Calculated properties

monoclinic As$_{4}$O$_{5}$Se$_{5}$Sr$_{4}$ in C2, No. 5; HSE06; theoretical minimum vertical gap between the valence and conduction bands 2.77 eV
monoclinic Ba$_{5}$Nb$_{2}$O$_{11}$ in C2, No. 5; r2SCAN; theoretical minimum vertical gap between the valence and conduction bands 3.19 eV
1T-zirconium(IV) sulfide; HSE06; theoretical minimum vertical gap between the valence and conduction bands 2.38 eV
BaZr(BO3)2 in R-3c; HSE06; theoretical minimum vertical gap between the valence and conduction bands 6.15 eV; ρ$_{calc}$ 4.36 g/cm3; ΔE vs. competing phases -26 meV per atom
monoclinic CsSe$_{5}$Sn$_{2}$ in C2, No. 5; HSE06; theoretical minimum vertical gap between the valence and conduction bands 2.31 eV
CaZn2N2 in P-3m1; r2SCANh; theoretical minimum vertical gap between the valence and conduction bands 1.81 eV; ρ$_{calc}$ 5.41 g/cm3 [experiment: band gap = 1.8 eV (trigonal P-3m1, powder, 300 K, diffuse reflectance)]
rhombohedral O$_{3}$SiV in R$\bar{3}$, No. 148; r2SCAN+U; theoretical minimum vertical gap between the valence and conduction bands 3.63 eV
barite-type barium selenate; HSE06; theoretical minimum vertical gap between the valence and conduction bands 6.32 eV; ρ$_{calc}$ 4.81 g/cm3; ΔE vs. competing phases -139 meV per atom